Simulation summary

BEEF-vdW run on ordered RbGaSi0.5Ge0.5 (P-6m2, #187) finished: calculated Eg = 0.0 eV
WC run on HfPtCuIn (F-43m, #216) finished: volume per atom = 17 Å^3/atom
HLE16 run on ordered ZnSe0.25Te0.75 (I-42m, #121) finished: relative permittivity εr (electronic contribution, averaged over directions) = 6.095, long-wavelength refractive index n∞ averaged over polarisation directions = 2.469
DFT (r2SCAN) run on NiSi2 (Cmce, #64) finished: volume per atom = 13 Å^3/atom; vs measured: NiSi2 (Fm-3m): volume 13.17 Å³/atom (diffraction)
DFT (PBEsol) run on AgAlSe2 (P-4m2, #115), (001) in-plane biaxial strain of +1.2% finished: volume per atom = 24 Å^3/atom; vs measured: unstrained AgAlSe2 (I-42d): volume 23.83 Å³/atom (diffraction)
DFT (PBEsol) run on ZnSe (R3m, #160), (0001) in-plane biaxial strain of +1% (remark: without LO-TO splitting) finished: highest Γ-point phonon frequency = 232 cm^-1; vs measured: unstrained ZnSe (zinc blende, F-43m): highest zone-centre phonon 205 cm⁻¹ (powder, 300 K, Raman scattering)
DFT (PBEsol) run on RbLiWO4 (I-4, #82) (remark: doubtful) finished: hole effective mass mh* harmonically averaged over directions = 4.477 m_e
DFT (PBEsol) run on Li3Ga (Fm-3m, #225) finished: mean free path le of conduction electrons at room temperature = 6.745 nm
SevenNet-0 (machine-learned potential) run on YMg2SbO6 (R3) finished: volume per atom = 12 Å^3/atom
r2SCAN+D3(BJ) run on ordered Cd0.25Hg0.75O (Pm, #6) finished: bulk modulus B = 65 GPa
DFT (LDA) run on rock-salt TiC (Fm-3m, #225), ε_[001] = -1.5%, uniaxial finished: lowest optical phonon frequency at Γ (imaginary shown as negative) = 547.0 cm^-1
GFN1-xTB (tight binding) run on ordered Sn0.5Ge0.5 (Pmna, #53) (remark: without LO-TO splitting) finished: highest Γ-point phonon frequency = 224 cm^-1